DFT results

1. CdMg₃O₄ in Pmmm, orthorhombic, +0.75% [100] uniaxial strain: HSE06 calculated energy gap 3.4 eV
2. NbPd₃V₂ in P4/mmm, tetragonal: rVV10 calculated energy gap 0.0 eV
3. MoReS₈Sn₂ in P3m1, trigonal: mTASK calculated energy gap 0.0 eV
4. diniobium nitride in Pnnm, orthorhombic: HISS+SOC calculated energy gap 0.0 eV [measured: Nb2N (phase not stated): band gap 0 eV (a metal, no gap)]
5. Sn₂Zn in C2/m, monoclinic: HISS calculated energy gap 0.0 eV
6. AuCd₂Pd in Fmmm, orthorhombic: TM calculated energy gap 0.0 eV
7. Ba2AuP in R3m: HSE06 calculated energy gap 1.3 eV
8. InSc₂Zn in Fm3̄m, cubic: rVV10 calculated energy gap 0.0 eV
9. KLuSe2 in P-3m1, +2% biaxial strain in the (10-10) plane, other dimensions held: RS-DDH calculated energy gap 3.4 eV
10. Li₄RaSb₂ in R3̄m, rhombohedral: HSE06 calculated energy gap 1.0 eV
11. alpha-silver gallium oxide in R3̄m, rhombohedral, +2.25% [11̄00]/[112̄0] shear strain: HSE06 calculated energy gap 2.0 eV [measured: unstrained AgGaO2 (α, R-3m): band gap 2.4 eV]
12. Li₃O₄Rh in Cmmm, orthorhombic, biaxially strained by -2% in the (010) plane: r2SCAN calculated energy gap 0.8 eV
13. GaPd₂Y in P6₃/mmc, hexagonal, 9 GPa: HSE06 calculated energy gap 0.0 eV
14. silicon dioxide in Ibam, orthorhombic, -2.4% [100] uniaxial strain: DD-RSH-CAM calculated energy gap 10.8 eV [measured: unstrained SiO2 (quartz, P3121): band gap 9.0 eV (approximate)]
15. BiAlTe3 in P21/m: HSE06 calculated energy gap 0.7 eV
16. PtSi4C4Sn in P3m1, +1% biaxial strain in the (11-20) plane: HSE12s+SOC calculated energy gap 0.0 eV
17. BSe in R-3m: HSE06+D3 calculated energy gap 2.8 eV
18. cubic strontium fluoride in Fm3̄m, cubic: r2SCAN calculated energy gap 7.6 eV
19. AuPdSc in I4mm, tetragonal: HSE06 calculated energy gap 0.0 eV
20. AgCuGa₂Se₄ in I4̄2m, tetragonal, using the AgCuAl₂Se₄ cell parameters: evGW0@r²SCAN calculated energy gap 0.6 eV
21. N₂WZr in P6̄m2, hexagonal: HSE06 calculated energy gap 0.0 eV
22. Na₂Ni₂PdSe₄ in C2/m, monoclinic: PBEsol calculated energy gap 0.0 eV
23. GeSi₇ in P3m1, trigonal, biaxially strained by -0.5% in the (101̄0) plane: HSE06 calculated energy gap 0.9 eV
24. tetragonal lanthanum vanadate in I4₁/amd, tetragonal: LDA calculated energy gap 2.9 eV [measured: LaVO4 (monoclinic monazite, P21/c): band gap 3.4 eV (powder, 300 K, diffuse reflectance)]
25. C₂Fe₃Ni₃Zn₂ in Fmmm, orthorhombic: HSE06 calculated energy gap 0.0 eV
26. Ca₃S₈SnSr₃ in R3̄m, rhombohedral, under uniaxial strain of +3% in the [112̄0] direction, other dimensions fixed: HSE06 calculated energy gap 2.1 eV
27. dicalcium silicide in Fm3̄m, cubic, +4.5% [001] uniaxial strain: M05 calculated energy gap 1.6 eV [measured: unstrained Ca2Si (Pnma): band gap 0.9 eV (298 K, from conductivity slope or optical absorption edge, not stated which)]
28. Br₃FrRb₂ in P3̄m1, trigonal: r2SCAN calculated energy gap 4.6 eV
29. AgBi₃O₆ in P2/m, monoclinic: DSH calculated energy gap 2.0 eV
30. LaOTe in I4/mmm, tetragonal: HSE06 calculated energy gap 1.2 eV
31. Be₃Te₄Zn in P4̄3m, cubic: DD-r²SCANH calculated energy gap 2.9 eV
32. GePbSi₂Sn₄ in Cm, monoclinic, biaxially strained by +3% in the (001) plane: HSEsol calculated energy gap 0.0 eV